{"compound": "LiAlTe2", "space_group": "R-3m", "method": "optB88-vdW", "formation enthalpy [eV atom⁻¹]": -0.67}
{"compound": "ordered ZnS0.5Se0.5", "space_group": "P63mc", "system": "+1% biaxial strain in the (0001) plane", "method": "HSE06@PBE", "calculated band gap [eV]": 2.35}
{"compound": "wurtzite GaP", "space_group": "P63mc", "system": "-2.4% uniaxial strain along [0001]", "method": "HSE06@PBE", "calculated smallest valence-to-conduction band gap at the same k-point [eV]": 1.897, "experiment": "GaP (wurtzite, P63mc): band gap 2.13 eV (nanostructure, 4 K)"}
{"compound": "W2SSe3", "system": "sheet, +0.8% uniaxial strain in its plane, at right angles to a shortest lattice vector", "method": "r2SCAN", "average electron effective mass [m0]": 0.32}
{"compound": "ordered Sn0.125Ge0.875S0.25Se0.75", "space_group": "Pm", "system": "+0.8% biaxial strain in the (001) plane", "method": "PBE0@PBE", "calculated smallest valence-to-conduction band gap at the same k-point [eV]": 1.863}
{"compound": "Mn6BiO8", "space_group": "Fm-3m", "method": "PBE+U", "formation enthalpy [eV atom⁻¹]": -1.71}
{"compound": "MnFe2Ni3", "space_group": "P4/mmm", "method": "WC", "density of states N(E) averaged over approximately EF ± 0.2 eV [states/eV per atom]": 1.077, "DOS spin polarization near EF [%]": 14.51, "maximum local spin moment [μ_B]": 2.591}
{"compound": "Tl3ClBr2", "space_group": "P-6m2", "system": "+1.2% biaxial strain in the (0001) plane", "method": "WC", "calculated smallest valence-to-conduction band gap at the same k-point [eV]": 1.990}
{"compound": "cubic BaTiO3", "space_group": "Pm-3m", "method": "WC", "calculated smallest valence-to-conduction band gap at the same k-point [eV]": 1.885, "experiment": "band gap 3.41 eV (thermal gap from high-temperature equilibrium conductivity (above 600 C), conductivity minimum vs PO2)"}
{"compound": "YSc2In2N5", "space_group": "Imm2", "method": "HSE06", "calculated smallest valence-to-conduction band gap at the same k-point [eV]": 2.065}
{"compound": "RuNi3Ge3Si", "space_group": "Pm", "method": "SevenNet-0 (machine-learned potential)", "remark": "doubtful: it relaxed to a cell whose proportions differ from the given one's by over 8%; without LO-TO splitting", "highest Γ-point phonon frequency [1/cm]": 348}
{"compound": "Zr2PtNi", "space_group": "P4/mmm", "method": "PBEsol", "formation enthalpy [eV atom⁻¹]": -0.65}
{"compound": "Hf2WMoO8", "space_group": "Cmmm", "method": "LDA", "formation enthalpy [eV atom⁻¹]": -2.96}
{"compound": "CdSnO3", "space_group": "C2/m", "system": "-2% biaxial strain in the (001) plane", "method": "MACE-MPA-0 (machine-learned potential)", "strain energy per atom [meV/atom]": 4.732, "average in-plane normal stress (+ tensile, − compressive) [GPa]": -2.467}
{"compound": "theta-Ni2Si", "space_group": "P63/mmc", "system": "at 15 GPa", "method": "PBEsol", "unit-cell edge length a [Å]": 3.804, "unit-cell edge length c [Å]": 4.801, "theoretical density [g cm⁻³]": 8.031, "average nearest-neighbour interatomic distance [Å]": 2.264, "minimum distance from Si to its nearest neighbors [Å]": 2.196, "longest center-to-vertex distance in the Si coordination polyhedron [Å]": 2.503, "experiment": "Ni2Si (Ni2In type, P63/mmc) at ambient pressure: a = 3.805, c = 4.89 Å (high-temperature θ form); Ni2Si (θ, hexagonal, P63/mmc) at ambient pressure: density 7.88 g/cm³ (X-ray)"}
{"compound": "YReSi", "space_group": "P4/nmm", "system": "on the lattice of YMnSi", "method": "PBEsol", "calculated band gap [eV]": 0.00}
{"compound": "CdCl2", "space_group": "R-3m", "system": "+1% biaxial strain in the (0001) plane", "method": "PBE+D3(BJ)", "calculated smallest valence-to-conduction band gap at the same k-point [eV]": 3.502, "experiment": "unstrained CdCl2 (R-3m): band gap 6.4 eV (single crystal, near-normal-incidence reflectance)"}
{"compound": "GaBNSb", "space_group": "Pmm2", "method": "PET-MAD-S 1.6 (machine-learned potential)", "lowest Γ-point phonon frequency excluding acoustic modes (imaginary reported as negative) [1/cm]": -45.28}
{"compound": "Hf2ZrSSe5", "space_group": "P3m1", "system": "+0.8% biaxial strain in the (0001) plane", "method": "PBE+D3(BJ)", "lowest Γ-point phonon frequency excluding acoustic modes (imaginary reported as negative) [1/cm]": 20.03}
{"compound": "MgCd2Te3", "space_group": "P3m1", "system": "+2% biaxial strain in the (0001) plane, other dimensions held", "method": "WC", "calculated band gap [eV]": 0.88}
{"compound": "GaB2N2P", "space_group": "Cm", "method": "PW91", "remark": "doubtful", "harmonic average of the effective mass of holes over crystal directions [m0]": 0.495}
{"compound": "PtPd2NiSi4", "space_group": "Pm", "method": "PET-OMat-S (machine-learned potential)", "volume [Å³/atom]": 14.4}
{"compound": "Sc4COCl4", "system": "sheet", "method": "PBEsol", "unit-cell edge length a [Å]": 3.350, "lattice parameter b [Å]": 5.807, "average nearest-neighbour interatomic distance [Å]": 2.370, "thickness between the outermost atoms [Å]": 5.719, "minimum distance from Sc to its nearest neighbors [Å]": 2.237, "longest center-to-vertex distance in the Sc coordination polyhedron [Å]": 2.566}
{"compound": "TiCl3", "system": "sheet", "method": "PBEsol", "density of states N(E) averaged over approximately EF ± 0.2 eV [states/eV per atom]": 0.640, "DOS spin polarization near EF [%]": 99.81, "maximum local spin moment [μ_B]": 0.724}